AgTe3 [No. 229]
functional: r²SCAN
remark: doubtful: it includes the strain energy of another functional's geometry
enthalpy of formation: 0.0 eV/atom

ordered W0.5Mo0.5Te2 [No. 187]
functional: rev-vdW-DF2
electron band mass: 0.46 m_0

GaS, sheet, +1% uniaxial strain in its plane, at right angles to a shortest lattice vector
functional: PBE+D3(BJ)
remark: without LO-TO splitting
highest phonon wavenumber at q = 0 (without LO–TO splitting): 355 cm⁻¹

ordered Hf0.125Ti0.875Si [No. 6], uniaxial [010] strain of +0.5%
functional: GGA-PBEsol
electronic density of states near the Fermi level (within about 0.4 eV): 0.387 states/eV per atom
ΔE vs. the undeformed cell: 0.192 meV atom⁻¹
σ (uniaxial, tension positive): 1.042 GPa

Cu3VO4 [I-42m]
functional: HSEsol
theoretical E_g (direct): 1.937 eV
measured: optical gap = 1.17 eV (roughly, at an unstated temperature, by diffuse reflectance, on a powder)

trigonal tellurium [No. 154]
functional: LDA
theoretical band-gap energy: 0.0 eV
measured: band gap = 0.33 eV (0 K)

OsTiAs [No. 157], using the TiOsP cell parameters
functional: GGA-PBEsol
electronic density of states near the Fermi level (within about 0.2 eV): 0.691 states/eV per atom

Fe2Co3Ga [P4/mmm], +1.5% biaxial strain in the (100) plane
functional: PET-OMat-S (machine-learned potential)
ΔE vs. the undeformed cell: 3.333 meV atom⁻¹
average in-plane normal stress (+ tensile, − compressive): 3.038 GPa

TiTa5C3Si3 [No. 8]
functional: PET-OMAD-S (machine-learned potential)
remark: without LO-TO splitting
highest phonon wavenumber at q = 0 (without LO–TO splitting): 748 cm⁻¹

SnTiBa2O6 [No. 25], at 3 GPa
functional: GGA-PBE
lattice parameter a: 4.085 Å
b: 8.121 Å
c: 4.148 Å
ρ: 6.482 g/cm³
average nearest-neighbor distance: 2.145 Å
smallest first-neighbour distance of tin: 2.043 Å

RuPdGe2 [P21]
functional: revPBE
remark: doubtful
electronic density of states near the Fermi level (within about 0.2 eV): 0.189 states/eV per atom

ordered In0.5Al0.25Ga0.25P0.75As0.25 [No. 25]
functional: r²SCAN
remark: without LO-TO splitting
highest phonon wavenumber at q = 0 (without LO–TO splitting): 394 cm⁻¹

In2TeSe [P4/mmm], at 1.5 GPa
functional: MACE-MPA-0 (machine-learned potential)
average volume per atom: 25 Å^3/atom

SnGa2CaO6 [No. 148], at 3 GPa
functional: HSE06@PBE
theoretical band-gap energy: 5.1 eV

CrScF5 [Immm]
functional: GGA-PBEsol
net magnetic moment μ: 0.6 μB/atom

ordered Cd0.25Zn0.75S [No. 6], (100) in-plane biaxial strain of -1.6%
functional: GGA-PBEsol
lowest Γ-point phonon frequency excluding acoustic modes (imaginary reported as negative): 47.79 cm⁻¹
mean electronic dielectric constant ε_∞: 6.109
directionally averaged long-wavelength refractive index: 2.472

perovskite strontium ferrate(IV)
functional: GGA-PBE
bulk modulus B_0: 149 GPa
measured: bulk modulus = 146 GPa

NaGa4 [I4/mmm]
functional: LDA
theoretical band-gap energy: 0.0 eV

HfTiNbN3 [P-3m1], P-3m1 order with 0% unlike pairs
functional: GGA-PBEsol
enthalpy of formation: -1.7 eV/atom

HfSSe [No. 156], +1.5% shear deformation between [1-100] and [11-20]
functional: PBE+D3(BJ)
remark: without LO-TO splitting
highest phonon wavenumber at q = 0 (without LO–TO splitting): 305 cm⁻¹

Si3P4 [P63]
functional: GGA-PBE
remark: without LO-TO splitting
highest phonon wavenumber at q = 0 (without LO–TO splitting): 526 cm⁻¹
measured: Si3P4 (P-43m): highest zone-centre phonon = 494 cm⁻¹ (nanostructure, infrared absorption)

ordered TiSe1.5S0.5, free-standing 2D crystal
functional: GGA-PBE
WF: 5.4 eV

ordered Mg0.5Zn0.5Sn0.5Ge0.5O3 [No. 146], at 2 GPa
functional: HSE06@PBE
theoretical band-gap energy: 4.2 eV

GaAlN2 [P3m1]
functional: HSE06@PBE
theoretical band-gap energy: 4.0 eV